We ran DFT (r2SCAN) on CuSeS [P213, cubic] and found that its N_3d(EF) of Cu in states/(eV·Cu atom) is 0.49, its N_4p(EF) of Se in states/(eV·Se atom) is 0.60 and its N_3p(EF) of S in states/(eV·S atom) is 0.44.
When Ba6PTe2Br3 [C2/m, monoclinic] is calculated with r2SCAN+rVV10, the calculated energy gap including spin-orbit interaction is 0.00 eV.
When C6H11AlCl2O [P-1, triclinic] is calculated with r2SCAN+rVV10, the volume is 10.1 Å³/atom. As measured, it has a volume of 10.52 Å³/atom (120 K, diffraction).
When NaGaTe2 [I4/mcm] is calculated with r2SCAN+rVV10 shifted to the HSE06 gap, the calculated energy difference ΔE (absorption onset minus band gap) is 1.32 eV, the photon energy hν at the 10 per micron onset of direct absorption is 2.46 eV, the 589 nm absorption coefficient due to k-conserving transitions is 0.27 per μm and the ideal PCE at 0.5 μm absorber thickness (direct transitions only) is 6.2 %.